Simulation summary

K<sub>4</sub>CdP<sub>2</sub> (space group No. 166) by PET-OMat-S (machine-learned potential) → Hill-averaged shear modulus G<sub>H</sub> 7.68 GPa, modulus of elasticity (Hill average) 19.85 GPa, elastic modulus C<sub>11</sub> 27.89 GPa, elastic modulus C<sub>12</sub> 8.79 GPa, elastic modulus C<sub>13</sub> 8.74 GPa, elastic modulus C<sub>33</sub> 36.53 GPa
NaLi3H4Se4 (space group P2) by PET-OMAD-S (machine-learned potential) → Hill-averaged shear modulus G<sub>H</sub> 4.56 GPa, modulus of elasticity (Hill average) 12.52 GPa, highest phonon frequency at q = 0 for the cell used in the calculation 2248 1/cm, Hill-averaged Poisson ratio 0.372, longitudinal sound speed in the polycrystalline material 2.905 km/s, aggregate shear-wave velocity V<sub>S</sub> 1.313 km/s
La<sub>4</sub>PdPtN<sub>4</sub> (space group No. 65) by vdW-DF3-opt2 → Hill-averaged shear modulus G<sub>H</sub> 57.11 GPa, modulus of elasticity (Hill average) 148.3 GPa, highest phonon frequency at q = 0 for the cell used in the calculation 541.6 1/cm, E<sub>mix</sub> (ref. La<sub>2</sub>PtN<sub>2</sub> and La<sub>2</sub>PdN<sub>2</sub>, both I4/mmm) -0.898 meV per atom, Hill-averaged Poisson ratio 0.298, longitudinal sound speed in the polycrystalline material 4.815 km/s
HfZr<sub>5</sub>Au<sub>2</sub>N<sub>2</sub> (space group No. 139) by PET-OMat-S (machine-learned potential) → Hill-averaged shear modulus G<sub>H</sub> 66.89 GPa, modulus of elasticity (Hill average) 176.2 GPa, highest phonon frequency at q = 0 for the cell used in the calculation 568.8 1/cm, Hill-averaged Poisson ratio 0.317, longitudinal sound speed in the polycrystalline material 5.009 km/s, aggregate shear-wave velocity V<sub>S</sub> 2.591 km/s
LaHCl<sub>2</sub> (space group No. 160) by PET-OMAD-S+D3(BJ) (machine-learned potential) → Hill-averaged shear modulus G<sub>H</sub> 23.68 GPa, modulus of elasticity (Hill average) 59.65 GPa, elastic modulus C<sub>11</sub> 122.0 GPa, elastic modulus C<sub>12</sub> 20.98 GPa, elastic modulus C<sub>13</sub> 6.98 GPa, elastic modulus C<sub>33</sub> 73.22 GPa
Ru4Co4Ni3Rh (space group Fmm2) by MACE-MPA-0 (machine-learned potential) → Hill-averaged shear modulus G<sub>H</sub> 117.1 GPa, modulus of elasticity (Hill average) 301.5 GPa, highest phonon frequency at q = 0 for the cell used in the calculation 224.4 1/cm, E<sub>mix</sub> (ref. RuCoNi and RuCoRh, both Pmm2) 4.915 meV per atom, Hill-averaged Poisson ratio 0.287, longitudinal sound speed in the polycrystalline material 6.195 km/s
Ge<sub>2</sub>Si<sub>7</sub>C (space group No. 44) by PET-MAD-S 1.6+D3(BJ) (machine-learned potential) → Hill-averaged shear modulus G<sub>H</sub> 63.54 GPa, modulus of elasticity (Hill average) 157.0 GPa, Hill-averaged Poisson ratio 0.235, theoretical Vickers hardness (H<sub>v</sub>, empirical model) 9.595 GPa
Cu<sub>4</sub>In<sub>5</sub>Sn<sub>3</sub> (space group No. 121) by MACE-MPA-0 (machine-learned potential) → Hill-averaged shear modulus G<sub>H</sub> 17.60 GPa, modulus of elasticity (Hill average) 47.85 GPa, elastic modulus C<sub>11</sub> 85.36 GPa, elastic modulus C<sub>12</sub> 42.01 GPa, elastic modulus C<sub>13</sub> 42.20 GPa, elastic modulus C<sub>33</sub> 85.04 GPa
SrCaAg<sub>4</sub>Al<sub>4</sub> (space group No. 74) by PET-MAD-S 1.6 (machine-learned potential) → Hill-averaged shear modulus G<sub>H</sub> 21.82 GPa, modulus of elasticity (Hill average) 58.59 GPa, highest phonon frequency at q = 0 for the cell used in the calculation 269.8 1/cm, E<sub>mix</sub> (ref. SrAg<sub>2</sub>Al<sub>2</sub> and CaAg<sub>2</sub>Al<sub>2</sub>, both P4/nmm) 2.939 meV per atom, Hill-averaged Poisson ratio 0.342, longitudinal sound speed in the polycrystalline material 4.194 km/s
Hf<sub>2</sub>NiAsP (space group No. 194) by MACE-MPA-0 (machine-learned potential) → Hill-averaged shear modulus G<sub>H</sub> 69.28 GPa, modulus of elasticity (Hill average) 181.0 GPa, elastic modulus C<sub>11</sub> 264.9 GPa, elastic modulus C<sub>12</sub> 122.4 GPa, elastic modulus C<sub>13</sub> 129.0 GPa, elastic modulus C<sub>33</sub> 160.7 GPa
SrAg<sub>5</sub>Se<sub>4</sub> (space group No. 71) by PET-OMat-S (machine-learned potential) → Hill-averaged shear modulus G<sub>H</sub> 12.69 GPa, modulus of elasticity (Hill average) 35.11 GPa, Hill-averaged Poisson ratio 0.384, longitudinal sound speed in the polycrystalline material 3.255 km/s, aggregate shear-wave velocity V<sub>S</sub> 1.415 km/s, Debye temperature from elastic wave velocities 163.3 K
Pd<sub>4</sub>Au<sub>3</sub>Al (space group No. 139) by EAM (force field) (remark: doubtful: it relaxed to a cell whose proportions differ from the given one's by over 8%) → Hill-averaged shear modulus G<sub>H</sub> 37.72 GPa, modulus of elasticity (Hill average) 104.9 GPa, elastic modulus C<sub>11</sub> 193.4 GPa, elastic modulus C<sub>12</sub> 147.3 GPa, elastic modulus C<sub>13</sub> 145.6 GPa, elastic modulus C<sub>33</sub> 183.9 GPa
ordered Hf<sub>0.8</sub>Zr<sub>0.2</sub>S<sub>2</sub> (space group No. 12) by PET-OMat-S+D3(BJ) (machine-learned potential) → Hill-averaged shear modulus G<sub>H</sub> 28.87 GPa, modulus of elasticity (Hill average) 70.48 GPa, Hill-averaged Poisson ratio 0.221
ordered Mg<sub>0.5</sub>Cd<sub>0.5</sub>S (space group No. 8) by DFT-r2SCAN → Hill-averaged shear modulus G<sub>H</sub> 19.07 GPa, modulus of elasticity (Hill average) 51.81 GPa, Hill-averaged Poisson ratio 0.358, longitudinal sound speed in the polycrystalline material 4.979 km/s, aggregate shear-wave velocity V<sub>S</sub> 2.341 km/s, Debye temperature from elastic wave velocities 272.1 K
Hf8AlGa3S2 (space group P1) by PET-OMAD-S (machine-learned potential) → Hill-averaged shear modulus G<sub>H</sub> 62.21 GPa, modulus of elasticity (Hill average) 159.3 GPa, highest phonon frequency at q = 0 for the cell used in the calculation 394.3 1/cm, E<sub>mix</sub> (ref. Hf<sub>4</sub>Ga<sub>2</sub>S and Hf<sub>4</sub>Al<sub>2</sub>S, both C2/m) 0.524 meV per atom, Hill-averaged Poisson ratio 0.281, longitudinal sound speed in the polycrystalline material 4.287 km/s
In<sub>6</sub>AlN<sub>7</sub> (space group No. 160) by DFT-PBEsol → Hill-averaged shear modulus G<sub>H</sub> 55.83 GPa, modulus of elasticity (Hill average) 148.1 GPa, elastic modulus C<sub>11</sub> 231.0 GPa, elastic modulus C<sub>12</sub> 101.4 GPa, elastic modulus C<sub>13</sub> 86.18 GPa
Cs<sub>2</sub>TlCl<sub>5</sub> (space group No. 107) by PET-OMAD-S+D3(BJ) (machine-learned potential) → Hill-averaged shear modulus G<sub>H</sub> 4.22 GPa, modulus of elasticity (Hill average) 11.51 GPa, elastic modulus C<sub>11</sub> 19.08 GPa, elastic modulus C<sub>12</sub> 10.21 GPa, elastic modulus C<sub>13</sub> 12.65 GPa, elastic modulus C<sub>33</sub> 19.38 GPa
ordered SnTe<sub>1.5</sub>S<sub>0.5</sub> (space group No. 42) by r²SCAN+D3(BJ) → Hill-averaged shear modulus G<sub>H</sub> 9.63 GPa, modulus of elasticity (Hill average) 25.49 GPa, E<sub>mix</sub> (ref. SnS<sub>2</sub> and SnTe<sub>2</sub>, both P42/nmc) 20.49 meV per atom, Hill-averaged Poisson ratio 0.324
YBiO<sub>4</sub> (space group No. 13) by SevenNet-0+D3(BJ) (machine-learned potential) → Hill-averaged shear modulus G<sub>H</sub> 48.58 GPa, modulus of elasticity (Hill average) 127.2 GPa, Hill-averaged Poisson ratio 0.309, longitudinal sound speed in the polycrystalline material 4.858 km/s, aggregate shear-wave velocity V<sub>S</sub> 2.555 km/s, Debye temperature from elastic wave velocities 357.6 K
Ru<sub>3</sub>Pt<sub>5</sub>Al<sub>8</sub> (space group No. 221) by PET-OMat-S (machine-learned potential) → Hill-averaged shear modulus G<sub>H</sub> 59.90 GPa, modulus of elasticity (Hill average) 162.8 GPa, elastic modulus C<sub>11</sub> 229.3 GPa, elastic modulus C<sub>12</sub> 173.9 GPa, elastic modulus C<sub>44</sub> 99.78 GPa, highest phonon frequency at q = 0 for the cell used in the calculation 369.3 1/cm
Ni<sub>4</sub>CoAu<sub>2</sub>In<sub>3</sub> (space group No. 6) by MACE-MPA-0 (machine-learned potential) → Hill-averaged shear modulus G<sub>H</sub> 24.53 GPa, modulus of elasticity (Hill average) 67.62 GPa, highest phonon frequency at q = 0 for the cell used in the calculation 218.2 1/cm, Hill-averaged Poisson ratio 0.379, longitudinal sound speed in the polycrystalline material 3.489 km/s, aggregate shear-wave velocity V<sub>S</sub> 1.542 km/s
MoRu5Co (space group P3m1) by DFT-r2SCAN (remark: doubtful) → Hill-averaged shear modulus G<sub>H</sub> 146.2 GPa, modulus of elasticity (Hill average) 376.0 GPa, elastic modulus C<sub>11</sub> 495.8 GPa, elastic modulus C<sub>12</sub> 215.4 GPa, elastic modulus C<sub>13</sub> 171.4 GPa, elastic modulus C<sub>33</sub> 528.8 GPa
ordered CaAs<sub>1.75</sub>P<sub>0.25</sub> (space group No. 8) by DFT-r2SCAN → Hill-averaged shear modulus G<sub>H</sub> 32.52 GPa, modulus of elasticity (Hill average) 80.57 GPa, E<sub>mix</sub> (ref. CaAs<sub>2</sub> and CaP<sub>2</sub>, both P21/m) 5.926 meV per atom, Hill-averaged Poisson ratio 0.239, longitudinal sound speed in the polycrystalline material 4.665 km/s, aggregate shear-wave velocity V<sub>S</sub> 2.732 km/s
Cu<sub>3</sub>Nb<sub>2</sub>O<sub>8</sub> (space group No. 2) by DFT-r2SCAN (remark: not the ground state) → Hill-averaged shear modulus G<sub>H</sub> 53.35 GPa, modulus of elasticity (Hill average) 139.0 GPa, largest single-site spin moment (m<sub>max</sub>) 0.681 μ_B, Hill-averaged Poisson ratio 0.303, longitudinal sound speed in the polycrystalline material 5.806 km/s, aggregate shear-wave velocity V<sub>S</sub> 3.089 km/s; vs measured: ordered moment = 0.89 μB (for Cu, the larger of two copper sites' moments, at 1.6 K, by neutron diffraction, on a powder)
In4FeRu3Ga4 (space group Imm2) by PET-OMat-S (machine-learned potential) → Hill-averaged shear modulus G<sub>H</sub> 32.37 GPa, modulus of elasticity (Hill average) 85.90 GPa, highest phonon frequency at q = 0 for the cell used in the calculation 246.8 1/cm, Hill-averaged Poisson ratio 0.327, longitudinal sound speed in the polycrystalline material 3.774 km/s, aggregate shear-wave velocity V<sub>S</sub> 1.914 km/s
Ti<sub>2</sub>Ag<sub>5</sub> (space group No. 139) by SevenNet-0 (machine-learned potential) → Hill-averaged shear modulus G<sub>H</sub> 18.65 GPa, modulus of elasticity (Hill average) 52.52 GPa, elastic modulus C<sub>11</sub> 114.8 GPa, elastic modulus C<sub>12</sub> 76.74 GPa, elastic modulus C<sub>13</sub> 89.43 GPa, elastic modulus C<sub>33</sub> 121.6 GPa
ordered RuSi<sub>0.125</sub>Ge<sub>0.875</sub> (space group No. 146) by MACE-MPA-0 (machine-learned potential) → Hill-averaged shear modulus G<sub>H</sub> 89.55 GPa, modulus of elasticity (Hill average) 228.9 GPa, highest phonon frequency at q = 0 for the cell used in the calculation 385.4 1/cm, E<sub>mix</sub> (ref. RuSi and RuGe, both P213) 2.831 meV per atom, Hill-averaged Poisson ratio 0.278, longitudinal sound speed in the polycrystalline material 5.492 km/s
ZrTiMoPd (space group No. 216) by SevenNet-0 (machine-learned potential) → Hill-averaged shear modulus G<sub>H</sub> 15.51 GPa, modulus of elasticity (Hill average) 45.07 GPa, elastic modulus C<sub>11</sub> 183.9 GPa, elastic modulus C<sub>12</sub> 147.8 GPa, elastic modulus C<sub>44</sub> 14.03 GPa, Hill-averaged Poisson ratio 0.453
AcLaTl<sub>2</sub>Se<sub>4</sub> (space group No. 10) by SevenNet-l3i5 (machine-learned potential) → Hill-averaged shear modulus G<sub>H</sub> 14.37 GPa, modulus of elasticity (Hill average) 37.21 GPa, Hill-averaged Poisson ratio 0.295, longitudinal sound speed in the polycrystalline material 2.726 km/s, aggregate shear-wave velocity V<sub>S</sub> 1.470 km/s, Debye temperature from elastic wave velocities 150.7 K
Cd<sub>2</sub>HgZn<sub>2</sub>S<sub>5</sub> (space group No. 8) by Stillinger-Weber (force field) → Hill-averaged shear modulus G<sub>H</sub> 32.50 GPa, modulus of elasticity (Hill average) 84.93 GPa, Hill-averaged Poisson ratio 0.307, longitudinal sound speed in the polycrystalline material 4.722 km/s, aggregate shear-wave velocity V<sub>S</sub> 2.494 km/s, Debye temperature from elastic wave velocities 292.9 K
PdAuAg4 (space group C2/m) by EAM (force field) → Hill-averaged shear modulus G<sub>H</sub> 36.84 GPa, modulus of elasticity (Hill average) 100.6 GPa, Hill-averaged Poisson ratio 0.366, longitudinal sound speed in the polycrystalline material 3.751 km/s, aggregate shear-wave velocity V<sub>S</sub> 1.725 km/s, Debye temperature from elastic wave velocities 227.7 K
La2Y2PtCu3 (space group Pmm2) by MACE-MPA-0 (machine-learned potential) → Hill-averaged shear modulus G<sub>H</sub> 19.54 GPa, modulus of elasticity (Hill average) 52.77 GPa, highest phonon frequency at q = 0 for the cell used in the calculation 138.9 1/cm, E<sub>mix</sub> (ref. Y<sub>4</sub>PtCu<sub>3</sub> and La<sub>4</sub>PtCu<sub>3</sub>, both Pmm2) 9.481 meV per atom, Hill-averaged Poisson ratio 0.350, longitudinal sound speed in the polycrystalline material 3.391 km/s